Computed values

At the r²SCAN level, WMoO6 in Imma (+1.5% uniaxial strain along [010]) shows a largest Mo–ligand distance in the first coordination shell of 1.921 Å and a mean transverse normal strain of -0.331 %. At the GGA-PBEsol level, LiBiV4O12 in P-1 (at 5 GPa) shows a mean atomic volume of 11 Å³/atom. At the SCAN level, Ga3In4Sb7 in R3m (ordered R3m structure with 43% unlike-atom pairs) (remark: doubtful: it includes the strain energy of another functional's geometry) shows a ΔH_f of -0.1 eV atom⁻¹. At the mBJ level, CdGeO7SiSn in P1 (ε_[010] = +1.2%, uniaxial) shows a calculated band gap of 4.2 eV. According to GGA-PBEsol, rutile NbO2 has a mean atomic volume of 12 Å³/atom. Measurements on NbO2 (I41/a) find a volume of 11.59 Å³/atom (diffraction). At the PBEsol+D3 level, a sheet of GaS (remark: without LO-TO splitting) shows a highest Γ-point phonon frequency of 375 cm^-1. At the r²SCAN level, cinnabar HgTe (pressurized to 1 GPa) shows a volumetric change of -5.125 %. At the GGA-PBE level, InTaO4 in Cmmm (-1% biaxial strain in the (100) plane) shows a lattice parameter a of 6.859 Å, a unit cell dimension b of 7.026 Å, a cell parameter along the c axis of 3.134 Å, a ρ of 7.910 g/cm^3, an avg. NN distance r_NN of 2.018 Å and a minimum distance from In to its nearest neighbors of 2.138 Å.